Computed values

Within PET-OMAD-S (machine-learned potential), Zr2NbIr in Ama2, #40 is found to have a Voigt–Reuss–Hill shear modulus of 46.82 GPa, a VRH-averaged elastic modulus E of 127.6 GPa, an isotropic Poisson ratio (VRH) of 0.363, an aggregate compressional wave velocity V_P of 4.527 km s⁻¹, a speed of sound (shear waves, polycrystal) of 2.100 km s⁻¹ and a θ_D from the mean sound velocity of 267.3 K.
Within PET-OMAD-S (machine-learned potential), NbAl3 in R-3m is found to have a Voigt–Reuss–Hill shear modulus of 42.19 GPa, a VRH-averaged elastic modulus E of 112.4 GPa, a C11 of 134.9 GPa, a C12 of 100.4 GPa, a C44 of 75.61 GPa and a highest zone-center phonon frequency of the computed cell of 322.1 cm^-1.
Within PET-OMat-S+D3(BJ) (machine-learned potential), In3Al2P2As3 in R3m, #160 is found to have a Voigt–Reuss–Hill shear modulus of 31.68 GPa, a VRH-averaged elastic modulus E of 81.70 GPa, a C11 of 111.9 GPa, a C12 of 43.52 GPa, a C13 of 36.22 GPa and a C33 of 126.2 GPa.
K5H4Cl in Immm, #71 was studied in GGA-PBEsol, where its Voigt–Reuss–Hill shear modulus equals 10.50 GPa, its VRH-averaged elastic modulus E equals 25.60 GPa, its isotropic Poisson ratio (VRH) equals 0.219, its aggregate compressional wave velocity V_P equals 4.261 km s⁻¹ and its speed of sound (shear waves, polycrystal) equals 2.555 km s⁻¹.
Within GAM, ScInAl2N4 in R3m, #160 is found to have a Voigt–Reuss–Hill shear modulus of 103.9 GPa, a VRH-averaged elastic modulus E of 264.5 GPa, a C11 of 361.8 GPa, a C12 of 136.3 GPa and a C13 of 78.85 GPa.
Sr2Mg2HfScPt4 in C222, #21 was studied in MACE-MPA-0 (machine-learned potential), where its Voigt–Reuss–Hill shear modulus equals 24.65 GPa, its VRH-averaged elastic modulus E equals 66.06 GPa, its highest zone-center phonon frequency of the computed cell equals 267.9 cm^-1, its energy of mixing ΔE_mix (reference states: SrMgScPt2 and SrMgHfPt2, both in space group I-4m2) equals -1.193 meV per atom, its isotropic Poisson ratio (VRH) equals 0.340 and its aggregate compressional wave velocity V_P equals 3.391 km s⁻¹.
Ti2Nb2CN3 in Amm2, #38 was studied in MACE-MPA-0 (machine-learned potential), where its Voigt–Reuss–Hill shear modulus equals 113.6 GPa, its VRH-averaged elastic modulus E equals 302.0 GPa, its isotropic Poisson ratio (VRH) equals 0.329, its aggregate compressional wave velocity V_P equals 8.235 km s⁻¹, its speed of sound (shear waves, polycrystal) equals 4.156 km s⁻¹ and its θ_D from the mean sound velocity equals 631.7 K.
Within PET-MAD-S 1.6 (machine-learned potential), Cu2Zn3 in R-3m is found to have a Voigt–Reuss–Hill shear modulus of 33.19 GPa, a VRH-averaged elastic modulus E of 90.51 GPa, a C11 of 205.8 GPa, a C12 of 79.15 GPa, a C13 of 48.31 GPa and a C33 of 230.7 GPa.
Within MACE-MPA-0 (machine-learned potential), CaMg5Se6 in Cm, #8 is found to have a Voigt–Reuss–Hill shear modulus of 14.95 GPa, a VRH-averaged elastic modulus E of 40.50 GPa, a highest zone-center phonon frequency of the computed cell of 274.8 cm^-1, an energy of mixing ΔE_mix (reference states: MgSe and CaSe, both in space group F-43m) of 11.91 meV per atom, an isotropic Poisson ratio (VRH) of 0.355 and an aggregate compressional wave velocity V_P of 4.627 km s⁻¹.
Within PET-MAD-S 1.6 (machine-learned potential), In7P6As in R3m is found to have a Voigt–Reuss–Hill shear modulus of 28.70 GPa, a VRH-averaged elastic modulus E of 74.81 GPa, a C11 of 108.7 GPa, a C12 of 44.30 GPa, a C13 of 36.94 GPa and a C33 of 116.9 GPa.
LuCuGe in P63mc was studied in PET-OMAD-S (machine-learned potential), where its Voigt–Reuss–Hill shear modulus equals 62.39 GPa, its VRH-averaged elastic modulus E equals 154.3 GPa, its C11 equals 186.1 GPa, its C12 equals 77.11 GPa, its C13 equals 53.05 GPa and its C33 equals 150.4 GPa.
RbLiSO4 in F-43m was studied in vdW-DF2, where its Voigt–Reuss–Hill shear modulus equals 18.36 GPa, its VRH-averaged elastic modulus E equals 48.16 GPa, its C11 equals 56.87 GPa, its C12 equals 35.46 GPa and its C44 equals 26.35 GPa.
Within GGA-PBEsol, CaAl2S4 in I422, #97 is found to have a Voigt–Reuss–Hill shear modulus of 25.88 GPa, a VRH-averaged elastic modulus E of 64.90 GPa, a C11 of 60.68 GPa, a C12 of 31.46 GPa and a C13 of 20.79 GPa.
Within MACE-MPA-0 (machine-learned potential), HfZr2Ru3 in P4/mmm, #123 is found to have a Voigt–Reuss–Hill shear modulus of 77.84 GPa, a VRH-averaged elastic modulus E of 205.9 GPa, a C11 of 338.1 GPa, a C12 of 119.8 GPa, a C13 of 121.5 GPa and a C33 of 338.1 GPa.
Mg3Au2Ag3 in P-62m was studied in SevenNet-0 (machine-learned potential), where its Voigt–Reuss–Hill shear modulus equals 19.43 GPa, its VRH-averaged elastic modulus E equals 53.19 GPa, its C11 equals 110.7 GPa, its C12 equals 67.65 GPa, its C13 equals 54.79 GPa and its C33 equals 67.30 GPa.
rock-salt SnSe was studied in GGA-PBEsol, where its Voigt–Reuss–Hill shear modulus equals 31.77 GPa, its VRH-averaged elastic modulus E equals 79.96 GPa, its C11 equals 145.0 GPa, its C12 equals 10.27 GPa, its C44 equals 18.19 GPa and its highest zone-center phonon frequency of the computed cell equals 84.24 cm^-1. Experiment gives SnSe (α, Pnma) a shear modulus of 16 GPa and a Young's modulus of 39 GPa.
AuRhS2 in R-3m, #166 was studied in MACE-MPA-0 (machine-learned potential), where its Voigt–Reuss–Hill shear modulus equals 25.64 GPa, its VRH-averaged elastic modulus E equals 69.52 GPa, its C11 equals 101.3 GPa, its C12 equals 39.93 GPa, its C13 equals 69.85 GPa and its C33 equals 247.3 GPa.
Sc3Tl2InSe6 in C2/m, #12 was studied in PET-MAD-S 1.6 (machine-learned potential), where its Voigt–Reuss–Hill shear modulus equals 27.95 GPa, its VRH-averaged elastic modulus E equals 69.33 GPa, its isotropic Poisson ratio (VRH) equals 0.240, its aggregate compressional wave velocity V_P equals 3.682 km s⁻¹, its speed of sound (shear waves, polycrystal) equals 2.153 km s⁻¹ and its θ_D from the mean sound velocity equals 240.0 K.
Within SevenNet-l3i5 (machine-learned potential), Hf3TiBi2P2 in P3m1, #156 is found to have a Voigt–Reuss–Hill shear modulus of 44.25 GPa, a VRH-averaged elastic modulus E of 115.9 GPa, a C11 of 150.0 GPa, a C12 of 70.99 GPa, a C13 of 84.98 GPa and a C33 of 133.5 GPa.
Within PET-OMat-S (machine-learned potential), AlPtNiZn in I-4m2, #119 is found to have a Voigt–Reuss–Hill shear modulus of 64.64 GPa, a VRH-averaged elastic modulus E of 171.9 GPa, a C11 of 234.7 GPa, a C12 of 122.6 GPa, a C13 of 146.6 GPa and a C33 of 215.7 GPa.
Within MACE-MPA-0 (machine-learned potential), Hf2Nb3V3S12 in P1, #1 is found to have a Voigt–Reuss–Hill shear modulus of 28.82 GPa, a VRH-averaged elastic modulus E of 72.25 GPa, a highest zone-center phonon frequency of the computed cell of 374.3 cm^-1, an isotropic Poisson ratio (VRH) of 0.254, an aggregate compressional wave velocity V_P of 4.263 km s⁻¹ and a speed of sound (shear waves, polycrystal) of 2.450 km s⁻¹.
Within PET-OMAD-S (machine-learned potential), Y2PdAg in P4/mmm, #123 is found to have a Voigt–Reuss–Hill shear modulus of 29.25 GPa, a VRH-averaged elastic modulus E of 78.17 GPa, a C11 of 113.5 GPa, a C12 of 63.92 GPa, a C13 of 63.26 GPa and a C33 of 109.0 GPa.
Within PET-OMat-S (machine-learned potential), K2Mg3SiP4 in C222 is found to have a Voigt–Reuss–Hill shear modulus of 12.87 GPa, a VRH-averaged elastic modulus E of 33.18 GPa, an isotropic Poisson ratio (VRH) of 0.289, an aggregate compressional wave velocity V_P of 4.617 km s⁻¹, a speed of sound (shear waves, polycrystal) of 2.515 km s⁻¹ and a θ_D from the mean sound velocity of 286.6 K.
Within GGA-PBEsol, Na2Li3InO4 in C2, #5 is found to have a Voigt–Reuss–Hill shear modulus of 28.04 GPa, a VRH-averaged elastic modulus E of 73.27 GPa, a highest zone-center phonon frequency of the computed cell of 596.2 cm^-1, an energy of mixing ΔE_mix (reference states: Li5InO4 and Na5InO4, both in space group C2/m) of 30.43 meV per atom, an isotropic Poisson ratio (VRH) of 0.307 and an aggregate compressional wave velocity V_P of 5.518 km s⁻¹.
PdGaSn in F-43m, #216 was studied in PET-OMAD-S (machine-learned potential), where its Voigt–Reuss–Hill shear modulus equals 20.27 GPa, its VRH-averaged elastic modulus E equals 56.68 GPa, its C11 equals 116.5 GPa, its C12 equals 80.99 GPa, its C44 equals 22.13 GPa and its isotropic Poisson ratio (VRH) equals 0.398.
HgZnSSe in P63mc, #186 was studied in PET-OMat-S (machine-learned potential), where its Voigt–Reuss–Hill shear modulus equals 21.62 GPa, its VRH-averaged elastic modulus E equals 57.00 GPa, its C11 equals 80.10 GPa, its C12 equals 40.88 GPa, its C13 equals 32.22 GPa and its C33 equals 100.1 GPa.
Within MACE-MPA-0 (machine-learned potential), TaNb2Mn in Immm, #71 is found to have a Voigt–Reuss–Hill shear modulus of 69.59 GPa, a VRH-averaged elastic modulus E of 188.3 GPa, an isotropic Poisson ratio (VRH) of 0.353, an aggregate compressional wave velocity V_P of 5.336 km s⁻¹, a speed of sound (shear waves, polycrystal) of 2.545 km s⁻¹ and a θ_D from the mean sound velocity of 336.2 K.
In4GaAs2Sb3 in R3m, #160 was studied in GGA-PBEsol, where its Voigt–Reuss–Hill shear modulus equals 22.93 GPa, its VRH-averaged elastic modulus E equals 59.41 GPa, its C11 equals 81.95 GPa, its C12 equals 33.69 GPa, its C13 equals 28.67 GPa and its C33 equals 89.86 GPa.
Ag3TaS3Te in R3m, #160 was studied in PET-MAD-S 1.6 (machine-learned potential), where its Voigt–Reuss–Hill shear modulus equals 11.83 GPa, its VRH-averaged elastic modulus E equals 29.75 GPa, its C11 equals 48.39 GPa, its C12 equals 16.96 GPa, its C13 equals 11.45 GPa and its C33 equals 22.72 GPa.
Within r²SCAN, InSb is found to have a Voigt–Reuss–Hill shear modulus of 22.36 GPa, a VRH-averaged elastic modulus E of 57.24 GPa, a C11 of 63.27 GPa, a C12 of 33.42 GPa, a C44 of 29.32 GPa and an isotropic Poisson ratio (VRH) of 0.280. In experiments on it, the shear modulus is 22.1 GPa (isotropic average of measured elastic constants), the Young's modulus is 61.9 GPa (zincblende, isotropic polycrystal average), the C11 is 67.2 GPa (single crystal, 298 K, adiabatic), the C12 is 36.5 GPa (cubic), the C44 is 30.2 GPa (cubic, single crystal, 298 K) and the Poisson's ratio is 0.298 (isotropic average of measured elastic constants).
L12 FeCu3 in Pm-3m, #221 was studied in SevenNet-0 (machine-learned potential) (remark: not the ground state), where its Voigt–Reuss–Hill shear modulus equals 38.53 GPa, its VRH-averaged elastic modulus E equals 105.6 GPa, its C11 equals 162.7 GPa, its C12 equals 121.1 GPa, its C44 equals 58.12 GPa and its isotropic Poisson ratio (VRH) equals 0.370.
Within SevenNet-0 (machine-learned potential), Ga3B2P5 in Imm2, #44 is found to have a Voigt–Reuss–Hill shear modulus of 35.27 GPa, a VRH-averaged elastic modulus E of 92.75 GPa, a highest zone-center phonon frequency of the computed cell of 568.1 cm^-1, an isotropic Poisson ratio (VRH) of 0.315, a calculated Vickers hardness (empirical relation) of 5.326 GPa and an aggregate compressional wave velocity V_P of 5.820 km s⁻¹.